{"formula": "YGaGe2", "sg": "P4/mmm", "xc": "r2SCAN meta-GGA", "formation energy [eV/atom]": -0.44}
{"formula": "Cu2RhAl3", "sg": "Cmmm, No. 65", "xc": "PET-OMat-S (machine-learned potential)", "lowest optical phonon at the zone centre (negative if imaginary) [cm⁻¹]": 62.97}
{"formula": "GaAl2NP2", "sg": "P3m1", "case": "-1% biaxial strain in the (0001) plane", "xc": "HSE06 hybrid DFT", "remark": "doubtful: the cell may not be fully relaxed", "calculated smallest direct gap [eV]": 0.805}
{"formula": "tungsten trifluoride (WF3)", "sg": "C2/m, No. 12", "case": "+2.4% biaxial strain in the (001) plane", "xc": "rVV10", "remark": "without LO-TO splitting", "highest zone-center phonon [cm-1]": 551}
{"formula": "PdAg", "sg": "P-6m2, No. 187", "xc": "r2SCAN meta-GGA", "resistivity times mean free path, ρλ (in the basal plane) [10⁻¹⁶ Ω m²]": 8.164, "resistivity times mean free path, ρλ (along c) [10⁻¹⁶ Ω m²]": 13.10}
{"formula": "ordered Hf0.5Ti1.5P", "sg": "I4mm, No. 107", "xc": "r2SCAN meta-GGA", "volume [Å³/atom]": 15.4}
{"formula": "Hg2ZnSSe2", "sg": "P3m1, No. 156", "xc": "r2SCAN meta-GGA", "volume [Å³/atom]": 26.0}
{"formula": "TaRhCo", "sg": "P63/mmc", "xc": "HSE06 hybrid DFT", "remark": "without LO-TO splitting", "highest zone-center phonon [cm-1]": 249}
{"formula": "NiAs-type aluminum arsenide", "case": "-2.4% biaxial strain in the (0001) plane", "xc": "PET-MAD-S 1.6 (machine-learned potential)", "volume [Å³/atom]": 17.7, "measured": "unstrained AlAs (F-43m): volume 22.67 Å³/atom (diffraction)"}
{"formula": "Ba2HgO3", "sg": "R-3m", "xc": "PET-OMat-S+D3(BJ) (machine-learned potential)", "volume [Å³/atom]": 23.1}
{"formula": "Ca2NiRh", "sg": "Immm, No. 71", "xc": "GGA-PBEsol", "calculated band gap [eV]": 0.00}
{"formula": "PbSiC", "sg": "P-3m1, No. 164", "xc": "r2SCAN meta-GGA", "volume [Å³/atom]": 21.5}
{"formula": "Nb2VW", "sg": "Fm-3m, No. 225", "xc": "PET-OMat-S (machine-learned potential)", "formation energy [eV/atom]": 0.02}
{"formula": "ordered AlP0.6Sb0.4", "sg": "R3m, No. 160", "xc": "DFT-LDA", "formation energy [eV/atom]": -0.38}
{"formula": "V5Si", "sg": "Cmmm, No. 65", "case": "at 4.5 GPa", "xc": "GGA-PBEsol", "remark": "without LO-TO splitting", "highest zone-center phonon [cm-1]": 408}
{"formula": "PbB2ZrS5O", "sg": "P1, No. 1", "xc": "GGA-PBEsol", "transverse speed of sound in a polycrystal [km/s]": 2.115, "elastic Debye temperature [K]": 260.3}
{"formula": "Zr3NiCu2Al3", "sg": "P-62m, No. 189", "xc": "GGA-PBEsol", "volume [Å³/atom]": 16.0}
{"formula": "Sc2TiAuC", "sg": "P4/mmm, No. 123", "case": "at 4 GPa", "xc": "PET-OMat-S (machine-learned potential)", "volume [Å³/atom]": 16.4}
{"formula": "BiGaF6", "sg": "R-3, No. 148", "case": "-1% biaxial strain in the (11-20) plane", "xc": "HSE06 hybrid DFT", "calculated band gap [eV]": 6.25}
{"formula": "SrAg2GaSi", "sg": "I4mm, No. 107", "xc": "vdW-DF-cx", "volume [Å³/atom]": 20.7}
{"formula": "ordered Ba0.25Ca0.75Se", "sg": "P4/mmm, No. 123", "case": "at 4 GPa", "xc": "r2SCAN meta-GGA", "remark": "without LO-TO splitting", "highest zone-center phonon [cm-1]": 254}
{"formula": "CuTi2As3", "sg": "P-4m2, No. 115", "xc": "PET-OMat-S (machine-learned potential)", "lowest optical phonon at the zone centre (negative if imaginary) [cm⁻¹]": 77.41}
{"formula": "TiAgB", "sg": "Cmcm", "case": "+1.2% biaxial strain in the (100) plane", "xc": "r2SCAN meta-GGA", "lattice constant a [Å]": 3.301, "lattice constant b [Å]": 14.96, "lattice constant c [Å]": 3.096, "density [g/cm³]": 7.237, "mean distance to the nearest neighbour [Å]": 2.193, "shortest distance from B to its first shell of neighbours [Å]": 1.775}
{"formula": "Rh2Co3", "sg": "I4/mmm, No. 139", "xc": "GGA-PBEsol", "magnetic moment [μB/atom]": 1.03}
{"formula": "iron(II) oxide (FeO)", "sg": "Cmc21, No. 36", "case": "on the lattice of MnO", "xc": "OFR2", "magnetic moment [μB/atom]": 0.00}
{"formula": "Rh4Sn3Pb5", "sg": "P-43m, No. 215", "case": "+1.2% uniaxial strain along [110]", "xc": "GGA-PBEsol", "remark": "without LO-TO splitting", "highest zone-center phonon [cm-1]": 158}
{"formula": "BaGeP", "sg": "P-6m2, No. 187", "xc": "PBEsol+D3(BJ)", "formation energy [eV/atom]": -0.69}
{"formula": "MgSn5", "sg": "P-62m", "case": "+0.75% uniaxial strain along [0001]", "xc": "GGA-PBEsol", "lowest optical phonon at the zone centre (negative if imaginary) [cm⁻¹]": 25.66}
{"formula": "InAlSe3", "sg": "R3c, No. 161", "xc": "GGA-PBEsol", "remark": "doubtful: the gap is so narrow that the bands may be inverted", "electron effective mass [m_e]": 0.05}
{"formula": "platinum (Pt)", "sg": "R-3m, No. 166", "xc": "SOGGA", "lowest optical phonon at the zone centre (negative if imaginary) [cm⁻¹]": 27.51}
{"formula": "Ca2MgZn3", "sg": "R-3m", "xc": "HSE06 hybrid DFT", "remark": "without LO-TO splitting", "highest zone-center phonon [cm-1]": 248}
{"formula": "molybdenum tetraphosphide (MoP4)", "sg": "C2/m, No. 12", "xc": "r2SCAN meta-GGA", "resistivity at 300 K [μΩ cm]": 42.7}